Computed values

When layered alpha-lithium aluminum oxide (-0.5% biaxial strain in the (0001) plane) is calculated with HSE06@PBE, the calculated direct gap Eg,dir is 8.518 eV. Experiment gives unstrained TiFe2 (P63/mmc) a = 4.796, c = 7.833 Å (diffraction). When C14 Laves phase TiFe₂ in No. 194 (+2% uniaxial strain along [11-20]) is calculated with PBEsol, the unit cell dimension a is 4.633 Å, the length of lattice vector c is 7.586 Å, the ρ is 7.416 g cm⁻³, the average nearest-neighbour interatomic distance is 2.416 Å, the d_min(Fe–first shell) is 2.255 Å and the distance from Fe to its farthest first-shell neighbor is 2.424 Å.